formula, space group, case, method, remark, result, lab value
AlPtY2, "Amm2, #38", -, HSE06 hybrid DFT, -, theoretical bandgap 0.0 eV, -
Cu3Au-type Ir3Nb, -, uniaxially strained by +1% along [111], r2SCAN meta-GGA, -, V/N 15 Å^3/atom, unstrained Ir3Nb (Pm-3m): volume 14.75 Å³/atom (diffraction)
Mo3As2P, "R32, #155", -, PET-OMAD-S (machine-learned potential), -, bulk modulus 195 GPa, -
Cu3Au-type Pt3Mn, -, "+1.6% (110) biaxial strain, out-of-plane dimension fixed", r2SCAN meta-GGA, -, average nearest-neighbor distance 2.764 Å; smallest first-neighbour distance of platinum 2.764 Å; maximum distance from Pt to its first-shell neighbors 2.809 Å, -
cadmium telluride, "Pmmn, #59", -, HSE06 hybrid DFT, -, theoretical bandgap 1.6 eV, "CdTe (β, F-43m): band gap 1.44 eV (300 K)"
TaHf2CN, "R3m, #160", -, SCAN, -, average DOS within approximately ±0.2 eV of the Fermi level 0.201 states/eV per atom, -
Al3InN3P, "Amm2, #38", -, DFT-LDA, -, V/N 13 Å^3/atom, -
barium molybdate, "Cmcm, #63", -, GGA-PBEsol, -, mass per unit volume 4.403 g cm⁻³; average nearest-neighbor distance 1.918 Å; cell parameter a 7.915 Å; b 7.062 Å; lattice constant c 8.024 Å; average Ba-site bond length (8 nearest neighbors) 2.768 Å, BaMoO4 (I41/a): density 4.975 g/cm³ (298 K)
AlCuNiZr, "P-3m1, #164", -, EAM (force field), -, V/N 16 Å^3/atom, -
SnZn2SiAs4, "I-42m, #121", "+1.6% (001) biaxial strain, out-of-plane dimension fixed", GGA-PBEsol, without LO-TO splitting, highest optical phonon frequency at Γ 383 cm-1, -
Ca2MgS3, "Immm, #71", -, r2SCAN+SOC, doubtful, conduction-band effective mass 0.44 m_e, -
Bi4S4I3Cl, "P3m1, #156", -, r2SCAN+D4, -, theoretical bandgap 2.0 eV, -